First-principles data

Crystal, Symmetry, Case, Method, Remark, Result, measured
NdAl2BO6, R32, -, GGA-PBEsol, not the ground state, average volume per atom 9.7 Å3/atom, -
CuCo3WTa, No. 160, "ε_biax = +1% in the (0001) plane, all other strains zero", r²SCAN, -, calculated bandgap energy 0.00 eV, -
Sn3Si5, No. 160, "(0001) biaxial strain, ε = +1.6%", DFT-LDA, -, calculated bandgap energy 0.00 eV, -
CaPbSb4O12, No. 162, [1-100] axis strained uniaxially by -2%, GGA-PBEsol, -, a 5.216 Å; c-axis length 10.46 Å; density 6.157 g/cm³; average nearest-neighbor distance ⟨dNN⟩ 2.042 Å; min. Ca–1NN distance 2.386 Å; d_max from Ca to its first coordination shell 2.404 Å, -
K2TaSbO6, P4/mmm, +1% uniaxial strain along [110], GGA-PBEsol, doubtful, hole eff. mass (directional harmonic avg.) 1.203 m₀, -
monoclinic InSe, No. 12, -, DFT-LDA, -, incompressibility 34 GPa, bulk modulus 44 GPa (equation-of-state fit)
Fe2P-type Pt2Ge, No. 189, [1-100] axis strained uniaxially by +1.5%, DFT-LDA, -, electronic density of states near the Fermi level (within about 0.2 eV) 0.225 states/eV per atom, -
Mn4ScEuP4, No. 10, -, SevenNet-0 (machine-learned potential), -, enthalpy of formation -0.77 eV per atom, -
TaLaBa2O6, No. 12, "ε_biax = +2% in the (001) plane, all other strains zero", HSE06@PBE, -, calculated bandgap energy 5.32 eV, -
ZnMgO2, No. 115, "(110) biaxial strain, ε = -1.6%", rigid-ion Morse (force field), -, E_strained − E_unstrained 1.459 meV per atom; mean in-plane normal stress in the tension-positive convention -1.282 GPa, -
MoHf3C2N2, No. 99, -, SCAN, -, electronic density of states near the Fermi level (within about 0.2 eV) 0.393 states/eV per atom, -
SrPSe3, No. 14, "(001) biaxial strain, ε = +0.75%", GGA-PBE, -, average volume per atom 28.0 Å3/atom, unstrained SrPSe3 (P21/c): volume 26.68 Å³/atom (diffraction)